Simulation summary

Hf2Ta3, (001) film, about 9 Å thick ({433} on the underlying cubic axes), with Ti for the outermost Hf by r²SCAN => calculated band gap 0.00 eV
LaTaO4 (001) surface [I4_1/a], film 8.6 angstroms in thickness by N12-SX => calculated band gap 5.98 eV
BaIrAlO6 (11-20) surface [P312], film 7.6 angstroms in thickness by HSE06 => calculated band gap 1.05 eV
Pt5Cu2Ga (100) surface [Pbam], film 8.1 angstroms in thickness by HISS => calculated band gap 0.00 eV
Ta3Al (010) surface [Cmcm], film 9.5 angstroms in thickness by HISS+SOC => calculated band gap 0.00 eV [experiment: bulk Ta3Al (phase not stated): band gap = 0 eV (metallic, no gap)]
BaSr2Zn [P4/mmm], (110) surface, 5.6 Å film by optB88-vdW => calculated band gap 0.00 eV
RaSr2F6 [I4/mmm] by HSE06 => calculated band gap 7.99 eV
BaSr2Pd2 [Cmc21] by r2SCAN+D3(BJ)-ATM => calculated band gap 0.00 eV
YSc2Cu [Cmcm] by PBEsol => calculated band gap 0.00 eV
ZnCN2 [R-3m] by LDA => calculated band gap 2.15 eV [experiment: ZnCN2 (I-42d): band gap = 4.32 eV (indirect gap)]
MgRuIn2 (110) surface [Cmcm], film 9.7 angstroms in thickness by HSE12s => calculated band gap 0.00 eV
Ir2Co5 [R-3m], (11-20) surface, 6.5 Å film by PBEsol => calculated band gap 0.00 eV